Simulation summary

## CaLaReH6 in F-43m, temperature: 300, bands: hse06, carriers: holes, doping: 19
strained cells' stresses (r2SCAN) results
longitudinal elastic stiffness given to AMSET: 127 GPa

## PaPt3 in Pm-3m
r2SCAN results
net magnetic moment μ: 0.2 μB per atom

## PdSn2 in Cmce
r2SCAN results
formation energy per atom: -0.3 eV atom⁻¹
experimental value: PdSn2 (I41/acd): formation enthalpy -150 kJ/mol (at 300 K, by direct drop calorimetry)

## SrCd2As2 in P-3m1
r2SCAN results
ρ: 5.93 g/cm³
ΔE vs. competing phases: -92 meV/atom
atomization energy per atom: 2.72 eV atom⁻¹